Computed values

r2SCAN+D4 gives cotunnite (lead chloride) a formation energy of -1.45 eV per atom. As measured, it has a formation enthalpy of -359.4 kJ/mol, or -1.242 eV/atom (298 K).
revPBE+D3 gives β-pyrochlore Os2CsO6 a formation energy of -1.13 eV per atom.
revPBE+D3 gives cubic Pd3Li2B (P4332) a formation energy of -0.48 eV per atom.
B3LYP predicts that orthorhombic VMgLiO4 (Cmcm) has a formation energy of -2.81 eV per atom.
revTPSS gives L21 GaVCo2 a formation energy of -0.38 eV per atom. When it is measured, the formation enthalpy is -113 kJ/mol (at 298 K, by direct synthesis calorimetry).
r2SCAN+rVV10 gives B2 NiGa (Pm-3m) a formation energy of -0.38 eV per atom. In experiments on it, the formation enthalpy is -89.7 kJ/mol (give or take 0.02, by high-temperature direct synthesis calorimetry).
HSE predicts that pyrochlore ytterbium titanate has a formation energy of -3.34 eV per atom.
HSE06+D3 gives rhombohedral YbNaS2 (R-3m) a formation energy of -1.99 eV per atom.